[r²SCAN] La3YSc4S12 (Pm): static dielectric constant = 21.4
[AM05] Ti3Si (Pm-3m) (remark: doubtful): mean Fermi velocity = 2.156 10⁵ m/s
[PBEsol] SrGa2H2 (P-3m1): volume = 15.0 Å³/atom [measured: volume = 15.71 Å³/atom (diffraction)]
[PBEsol] Sr2Sb2O2S3 (C2/m), under biaxial strain of +2.4% in the (001) plane: lowest optical phonon at the zone centre (negative if imaginary) = -63.04 cm⁻¹
[HSE06] ScMnAsO (P4/nmm), +1% biaxial strain in the (001) plane (remark: without LO-TO splitting): highest zone-center phonon = 476 cm-1
[LDA] 1T-silicon ditelluride (P-3m1): lowest optical phonon at the zone centre (negative if imaginary) = 83.47 cm⁻¹
[DD-RSH-CAM] SrZn2Cl2F4 (Cm): calculated band gap = 8.95 eV
[r²SCAN] SrLaNS (R3m): lowest optical phonon at the zone centre (negative if imaginary) = 90.23 cm⁻¹, mean lattice thermal conductivity at 300 K = 5.121 W/(m K), lattice thermal conductivity across the c axis at 300 K = 5.210 W/(m K), lattice thermal conductivity along the c axis at 300 K = 4.944 W/(m K), mean lattice thermal conductivity at 300 K with a single isotope of each element = 5.136 W/(m K)